{"compound": "skutterudite Os₄EuSb₁₂", "system": "uniaxially strained by +3% along [111]", "expt.": "unstrained Os4EuSb12 (filled skutterudite, Im-3): saturation moment per atom = 0.353 μB (single crystal, printed per Eu)", "method": "r2SCAN", "net magnetization [μ_B/atom]": 0.34}
{"compound": "Ti₂PbBaO₆", "space_group": "No. 25", "method": "PBEsol", "remark": "doubtful", "CBM effective mass [m_0]": 0.67}
{"compound": "BiSbTe3", "space_group": "R3m", "expt.": "BiSbTe3 (alloy, R-3m): highest zone-centre phonon = 155.5 cm⁻¹ (Raman)", "method": "r²SCAN+D3(BJ)", "remark": "without LO-TO splitting", "ω_max(Γ) [cm-1]": 165}
{"compound": "sinoite (disilicon dinitride oxide)", "system": "uniaxially strained by +1% along [100]", "expt.": "Si2N2O (Cmc21): a = 8.871, b = 5.491, c = 4.85 Å (diffraction, on the paper's own axes); unstrained Si2N2O (orthorhombic, Cmc21): density = 2.81 g/cm³ (theoretical (full) density)", "method": "LDA", "lattice parameter a [Å]": 8.976, "unit-cell edge length b [Å]": 5.477, "lattice parameter c [Å]": 4.838, "mass density [g cm⁻³]": 2.798, "mean nearest-neighbour distance [Å]": 1.665, "minimum first-shell distance around Si [Å]": 1.630}
{"compound": "Li2HgPb", "space_group": "P63/mmc", "system": "on the lattice of Li2MgPb", "method": "PET-OMat-S (machine-learned potential)", "min. optical phonon freq. at Γ (imag. as negative) [cm-1]": -63.79}
{"compound": "GaB₃P₄", "space_group": "No. 38", "system": "Imm2-ordered", "method": "PET-OMat-S (machine-learned potential)", "energy relative to the P4̄3m ordering [meV atom⁻¹]": 4.213}
{"compound": "CoNiGeSi", "space_group": "Pm", "method": "MACE-MPA-0 (machine-learned potential)", "E_form [eV/atom]": -0.38}
{"compound": "CaMnBiBr", "space_group": "Pmm2", "method": "MACE-MPA-0 (machine-learned potential)", "remark": "not the ground state; doubtful: it relaxed to a cell whose proportions differ from the given one's by over 8%", "E_form [eV/atom]": -0.58}